Calculated properties

crystal; symmetry; system; method; result; lab value
Cu2In2O5; Pna21; -; r²SCAN and HSE06; "stiffness coefficient c11 250 GPa; stiffness coefficient c12 85.9 GPa; stiffness coefficient c13 116 GPa; stiffness coefficient c22 208 GPa; stiffness coefficient c23 98.4 GPa; stiffness coefficient c33 268 GPa"; -
LaO4Y; Cm, #8; electrons as charge carriers; r²SCAN + SOC; "Seebeck coefficient S at T = 300 K and doping concentration 1e+18 cm⁻³ -631 μV/K; Seebeck coefficient S at T = 300 K and doping concentration 1e+19 cm⁻³ -433 μV/K; Seebeck coefficient S at T = 300 K and doping concentration 1e+20 cm⁻³ -241 μV/K; Seebeck coefficient S at T = 300 K and doping concentration 1e+21 cm⁻³ -96 μV/K"; -
In2Se3; Imm2, #44; at T = 600 K; r²SCAN+rVV10; "a-axis phonon thermal conductivity κph 1.7 W m-1 K-1; b-direction phonon thermal conductivity kph 0.79 W m-1 K-1; κL along c 0.76 W m-1 K-1"; -
Ba4B2ON4; Cmce; -; r2SCAN; atomic volume 19.2 Å³ per atom; volume = 19.11 Å³/atom (diffraction)